DFT results

DD-r2SCANH gives C4H6N4O3S2 (P-1) a calculated minimum direct band gap of 6.206 eV.
mTASK gives monoclinic magnesium mercury sulfide (MgHgS2) (Cm, no. 8) (+2% isotropic strain within the (001) plane) a calculated minimum direct band gap of 2.398 eV.
HSE12 predicts that tetragonal W2SO5 (P4mm, no. 99) has a calculated minimum direct band gap of 2.207 eV.
TPSS gives trigonal Cd7ZnS6Se2 (P3m1, no. 156) a calculated minimum direct band gap of 0.990 eV.
r2SCANh predicts that tetragonal barium lead chloride (BaPbCl4) (P4/mmm, no. 123) has a calculated minimum direct band gap of 4.740 eV.
DFT-PBEsol predicts that monoclinic barium strontium titanium sulfide (BaSrTiS4) (P21/m, no. 11) has a calculated minimum direct band gap of 2.075 eV.
evGW0@r2SCAN predicts that Mg3ZnPb2S4Se2 (P1) has a calculated minimum direct band gap of 3.006 eV.
DFT-PBEsol predicts that AlSe2 (P1) (remark: doubtful: this method may have relaxed the cell to another structure than the given one) has a calculated minimum direct band gap of 1.192 eV.
HSE12s predicts that hexagonal silicon disulfide (P63/mmc, no. 194) has a calculated minimum direct band gap of 1.248 eV.
B3LYP predicts that tetragonal sodium zinc titanium telluride (Na2ZnTiTe4) (I-4, no. 82) has a calculated minimum direct band gap of 2.388 eV.
TM gives MgGeN2 (R-3m) (-0.5% uniaxial strain along [1-100]) a calculated minimum direct band gap of 3.087 eV. Experimentally, MgGeN2 (Pna21) has a band gap of 4.28 eV (film, optical transmittance).
HSE06+D3(BJ) predicts that triclinic C3H6N10O3 (P1, no. 1) (8 GPa) has a calculated minimum direct band gap of 2.515 eV and a directionally averaged hole effective mass (harmonic mean) of 1.570 m₀.
hybrid DFT (HSE06) predicts that SbGaCl6 (R-3) has a calculated minimum direct band gap of 3.132 eV, a Voigt–Reuss–Hill shear modulus of 18.24 GPa, a Young's modulus E in the Hill approximation of 43.91 GPa, an elastic stiffness c11 of 43.40 GPa, an elastic stiffness c12 of 4.19 GPa and an elastic stiffness c13 of 19.85 GPa.
hybrid DFT (HSE06) gives Hg3HfSe2Br6 (P21/c) (+1.12% shear strain between [100] and [010]) a calculated minimum direct band gap of 3.079 eV, a strain energy of 0.066 meV per atom and a shearing stress of 0.118 GPa.
hybrid DFT (HSE06) gives tetragonal CuAl2PS2 (I-4m2, no. 119) a calculated minimum direct band gap of 2.320 eV.
evGW0@r2SCAN gives α-cristobalite germanium oxide (uniaxial [110] strain of -2.4%, laterally clamped) a calculated minimum direct band gap of 6.692 eV. As measured, unstrained GeO2 (rutile, P42/mnm) has a band gap of 4.68 eV.
r2SCAN+D3(BJ) gives C2N4O4Te3 (C2/c) (+2.4% uniaxial strain along [010]) a calculated minimum direct band gap of 0.830 eV.
HSE06+D3 predicts that β-indium monoselenide ([0001] axis strained uniaxially by +1%) has a calculated minimum direct band gap of 1.343 eV. As measured, InSe (P63/mmc) has a band gap of 1.34 eV (as the energy of the lowest free exciton, at 17 K, by optical absorption, on a single crystal).
hybrid DFT (HSE06) gives CdAlH5 (Immm) a calculated minimum direct band gap of 1.792 eV.
DFT (LDA) gives monoclinic Cu3Cd2AsO6 (C2/m, no. 12) a calculated minimum direct band gap of 0.314 eV.
optB88-vdW gives Ba3ZrHf2O9 (P4/mmm) (at 3 GPa) a calculated minimum direct band gap of 3.644 eV.
HSEsol gives tetragonal zirconium germanate (I41/a, no. 88) a calculated minimum direct band gap of 5.826 eV.
r2SCANh predicts that PbBi2ZrO6 (R3) has a calculated minimum direct band gap of 3.482 eV.
DFT (LDA) predicts that Cu2InGaS4 (I-42m) (at 1.5 GPa) has a calculated minimum direct band gap of 0.228 eV.